DFT results

[SevenNet-l3i5 (machine-learned potential)] MoCoB2 in Pnma: shear modulus (Hill average) = 83.97 GPa, Young's modulus (Hill average) = 230.6 GPa, Poisson's ratio (Hill average) = 0.373, longitudinal speed of sound in a polycrystal = 7.239 km/s, transverse speed of sound in a polycrystal = 3.257 km/s, elastic Debye temperature = 520.9 K
[DD-r2SCANH] ordered Ba₀.₂₅Sr₀.₇₅O₂ in Pmm2, No. 25: computed band gap = 6.04 eV
[PBEsol+DMFT] CoN₂ in P2₁/c, No. 14, same cell size and shape as IrN₂: largest lasting moment of a d shell in the paramagnet = 0.508 μB, largest instantaneous moment of a d shell = 1.518 μB, mass enhancement of the quasiparticles = 1.772
[r2SCAN meta-GGA] LuInGe₂O₇ in C2/m, No. 12 (remark: doubtful: it includes the strain energy of another functional's geometry): formation energy = -2.35 eV/atom
[GGA-PBEsol] Hf5In3 in Cmmm: formation energy = -0.18 eV/atom
[r2SCAN meta-GGA] ordered NbSn₁.₅Ge₀.₅ in Fdd2, No. 43, +1.2% axial strain in the [001] direction: volume = 21.5 Å³/atom
[MACE-MPA-0 (machine-learned potential)] PuMn2 in Fd-3m: volume = 16.3 Å³/atom
[HLE17] SnIrCoMg in F4̄3m, No. 216, -3% biaxial strain parallel to (110): density of states within about 0.2 eV of the Fermi level = 0.400 states/eV per atom, mean Fermi velocity = 6.350 10⁵ m/s, spin polarisation near the Fermi level = 3.04 %, largest spin moment on one atom = 1.171 μB
[rev-vdW-DF2] PdPt₄MgSb in P4/mmm, No. 123, +1.5% biaxial strain parallel to (001): computed band gap = 0.00 eV
[optB88-vdW] In₄AgPd₃Ca₂ in P4̄m2, No. 115 (remark: doubtful): density of states within about 0.2 eV of the Fermi level = 0.469 states/eV per atom
[GGA-PBEsol] ordered AlP₀.₅Sb₀.₅ in I4̄2d, No. 122: computed smallest direct gap = 1.099 eV
[HSE06@PBE] ordered ZnS₀.₅Se₀.₅ in R3m, No. 160, at 4.5 GPa: computed band gap = 2.77 eV
[PBEsol+DMFT] Sr2MnZnO2SeS in P3m1: largest lasting moment of a d shell in the paramagnet = 4.791 μB, largest instantaneous moment of a d shell = 4.813 μB
[DFT-LDA] Sc6ZrSnO2 in Cm: density of states within about 0.2 eV of the Fermi level = 1.057 states/eV per atom
[SevenNet-l3i5+D3(BJ) (machine-learned potential)] Ag₅PO₄F₂ in Amm2, No. 38, under uniaxial strain of +3% in the [100] direction, other dimensions fixed: energy relative to the unstrained cell = 4.555 meV/atom, uniaxial stress, positive in tension = 3.300 GPa
[GW (G0W0 from PBEsol)] 2H-AlCuO₂, +0.8% axial strain in the [112̄0] direction: computed band gap = 3.07 eV
[GGA-PBEsol] MnRuGe in P63/mmc, on the lattice of MnCoGe: magnetic moment = 0.81 μB/atom
[r2SCAN meta-GGA] C12H10Cl2HgN2O4 in P-1 (remark: doubtful): hole mass (harmonic mean over directions) = 2.055 m_e
[TASK] MgSiS3 in C2/c: computed smallest direct gap = 3.523 eV
[GGA-PBEsol] TiNb4 in I4/m, at 6 GPa: computed band gap = 0.00 eV
[MACE-MPA-0 (machine-learned potential)] PbZnSSe in Cm: volume = 27.4 Å³/atom
[vdW-DF-cx] CrGeO₄ in P4̄2₁m, No. 113: density of states within about 0.4 eV of the Fermi level = 0.201 states/eV per atom, spin polarisation near the Fermi level = 99.60 %, largest spin moment on one atom = 1.984 μB
[r2SCAN meta-GGA] ordered HfGa₀.₇₅Al₀.₂₅ in Pmm2, No. 25: elastic Debye temperature = 329.6 K
[DFT-LDA] Sc₂BaTe₄O₁₂ in P1̄, No. 2, -1.2% axial strain in the [100] direction: computed band gap = 3.43 eV
[GGA-PBEsol] Al₃Ti₃Co₂ in P4/mmm, No. 123: lowest optical phonon at the zone centre (negative if imaginary) = 96.44 cm⁻¹
[GGA-PBEsol] beta-CuRbC₂: bulk modulus = 34 GPa
[MACE-MPA-0 (machine-learned potential)] Al₅Ir₃Co₃Ge in Cmm2, No. 35: lowest optical phonon at the zone centre (negative if imaginary) = 106.1 cm⁻¹
[RPA@r2SCAN] RuLiO₃ in R3̄c, No. 167: formation energy = -1.28 eV/atom
[MACE-MPA-0 (machine-learned potential)] Au₈Zr in I4/mmm, No. 139: shear modulus (Hill average) = 22.32 GPa, Young's modulus (Hill average) = 63.33 GPa, elastic constant C11 = 158.2 GPa, elastic constant C12 = 108.7 GPa, elastic constant C13 = 121.0 GPa, elastic constant C33 = 149.7 GPa
[HSE06+D3] BiBr2I in C2/m: computed band gap = 3.32 eV
[SevenNet-l3i5 (machine-learned potential)] Nb₂BaSrO₆ in P4/mmm, No. 123 (remark: without LO-TO splitting): highest zone-center phonon = 554 cm-1
[SevenNet-0 (machine-learned potential)] Sn₂Nb in Fddd, No. 70, at 4 GPa: volume = 21.8 Å³/atom [expt.: Sn2Nb (Fddd) at ambient pressure: volume = 22.12 Å³/atom (diffraction)]